DFT results

crystal  space group  case  method  remark  result  experiment
Ga2AlP3  P3m1  -  GGA-PBEsol  -  hole mass (harmonic mean over directions) 0.242 m_e  -
Co  Fm-3m  -  GGA-PBE  -  density of states within about 0.2 eV of the Fermi level 1.175 states/eV per atom; mean Fermi velocity 3.742 10⁵ m/s; spin polarisation near the Fermi level -73.58 %; shear modulus (Hill average) 102.7 GPa; Young's modulus (Hill average) 265.2 GPa; elastic constant C11 293.8 GPa  Young's modulus 199.7 GPa (β (fcc), 298 K), C11 225 GPa (298 K); Co (P63/mmc): shear modulus 79 GPa
In₅GaN₆  Pmm2, orthorhombic  -  GGA-PBE  -  density 6.582 g/cm³; mean distance to the nearest neighbour 2.112 Å; lattice constant a 3.503 Å; lattice constant b 10.56 Å; lattice constant c 4.964 Å; mean distance from the Ga site to its 4 nearest neighbours 2.017 Å  -
WSSe  P3̄m1, trigonal  +1.5% uniaxial strain along [11-20]  GFN1-xTB (tight binding)  without LO-TO splitting  top optical phonon 423 cm⁻¹  WSSe (P3m1): highest zone-centre phonon 422 cm⁻¹ (film, 1 layer, 10 K, Raman)